Calculated properties

According to DFT-PBE, Pt2Ni2GeSi (Cm) (on the lattice of Pt2Pd2GeSi) has a DOS near E$_{F}$ (about ±0.4 eV) of 0.463 states/eV per atom. According to rVV10, InGa2P3 (I-4m2) (-1.2% uniaxial strain along [100]) has a directionally averaged hole effective mass (harmonic mean) of 0.176 m_0. According to DFT-PBEsol, Ge$_{4}$Si (Imma) (+3% equibiaxial strain in (001)) has a calculated bandgap of 0.00 eV. Measurements on unstrained Ge0.8Si0.2 (diamond, random alloy, Fd-3m) find a band gap of 0.85 eV (300 K). At the DFT-PBEsol level, Ta$_{2}$HfTiO$_{8}$ (Immm) shows an E$_{f}$ of -3.04 eV per atom. According to DFT-r2SCAN, Ga$_{2}$AlBN$_{4}$ (Cm) (under 6 GPa) has an effective mass of electrons of 0.29 m_0. According to SevenNet-l3i5 (machine-learned potential), Ba$_{2}$TiNbO$_{6}$ (P4/mmm) has an incompressibility of 156 GPa. According to PBE+D3(BJ), In$_{3}$GaTe$_{4}$ (Cm) has a V/N of 33.8 Å3/atom. At the DFT-PBE level, BaSrF$_{4}$ (Pmn2$_{1}$) ([010]–[100] shear strain: +3.6%) shows a strain-induced change in total energy of 1.773 meV/atom and a τ$_{shear}$ of 0.921 GPa. At the WC level, Fe$_{6}$PdNi (P4/mmm) shows a DOS near E$_{F}$ (about ±0.2 eV) of 1.038 states/eV per atom, a DOS spin polarization near E$_{F}$ of -57.47 % and a maximum spin magnetic moment on a single atom of 2.692 μB. At the DFT-r2SCAN level, Ni$_{2}$CuSn (F$\bar{4}$3m) (under 3 GPa) shows a lattice constant a of 5.898 Å, a crystal density of 9.698 g/cm3, an average nearest-neighbor distance ⟨d$_{NN}$⟩ of 2.554 Å, a shortest Ni–X distance (X in the first shell) of 2.554 Å, a longest center-to-vertex distance in the Ni coordination polyhedron of 2.554 Å and a relative volume change of -1.728 %. According to DFT-PBEsol, tetragonal zircon BiVO4 (I41/amd) (at 6 GPa) has a static dielectric constant ε$_{0}$ of 24.9. As measured, BiVO4 (monoclinic scheelite) at ambient pressure has a static permittivity of 68 (ceramic, at microwave frequency). According to MEAM (force field), 2H-silicon carbide ([1$\bar{1}$00]–[0001] shear strain: +1.5%) has a strain-induced change in total energy of 0.757 meV/atom and a τ$_{shear}$ of 1.554 GPa. According to DFT-PBEsol, LaGa2 (P6/mmm) has a lattice constant a of 4.296 Å, a unit cell dimension c of 4.368 Å, a crystal density of 6.622 g/cm3, an average nearest-neighbor distance ⟨d$_{NN}$⟩ of 2.755 Å, a shortest La–X distance (X in the first shell) of 3.305 Å and a longest center-to-vertex distance in the La coordination polyhedron of 3.305 Å. As measured, it has a = 4.329 Å (hexagonal). According to DFT (LDA), Fe$_{4}$C (Pm$\bar{3}$m) (magnetic moments reversed on every other (111) plane) (remark: doubtful) has a crystal density of 8.167 g/cm3 and an average nearest-neighbor distance ⟨d$_{NN}$⟩ of 1.966 Å. According to DFT (LDA), InSbSe$_{2}$Te (R3m) (in the unit cell of BiSbSe$_{2}$Te) has a lowest zone-center optical phonon frequency (negative if imaginary) of 40.99 cm-1. According to MACE-MPA-0 (machine-learned potential), cinnabar cadmium telluride (P3$_{1}$21) has an E − E$_{rocksalt}$ of -74.27 meV/atom.